{"formula": "W4Ta", "sg": "R-3m", "xc": "SCAN", "calculated electronic band gap [eV]": 0.00}
{"formula": "Mn3Fe2RuAs3", "sg": "Amm2", "case": "-0.8% uniaxial strain along [100]", "xc": "PBE", "volume [Å^3/atom]": 13.7}
{"formula": "L12 Ni₃Fe", "sg": "Pm-3m", "xc": "PBEsol", "volume [Å^3/atom]": 10.6, "observed": "volume = 11.14 Å³/atom (diffraction)"}
{"formula": "Co₆Pd", "sg": "C2/m", "case": "-1.2% (001) biaxial strain", "xc": "MEAM (force field)", "strain energy per atom [meV per atom]": 3.920, "mean in-plane stress σ∥ (positive = tensile) [GPa]": -4.437}
{"formula": "Sr5Cr3O10", "sg": "I4/mmm", "xc": "PBE+U", "ΔEf [eV atom⁻¹]": -2.65}
{"formula": "SrCu2Sb2", "sg": "P-3m1", "xc": "SevenNet-l3i5 (machine-learned potential)", "volume [Å^3/atom]": 25.4}
{"formula": "In₄Al₂P₃Sb₃", "sg": "P3m1", "xc": "LAK", "remark": "doubtful: it includes the strain energy of another functional's geometry", "ΔEf [eV atom⁻¹]": -0.34}
{"formula": "Li₂RhAl", "sg": "F-43m", "xc": "PBEsol", "DOS near EF (about ±0.2 eV) [states/eV per atom]": 0.328, "average Fermi velocity [10⁵ m/s]": 7.884, "direction-averaged Drude plasma frequency [eV]": 6.567, "orientationally averaged ρλ figure of merit [10⁻¹⁶ Ω m²]": 9.526}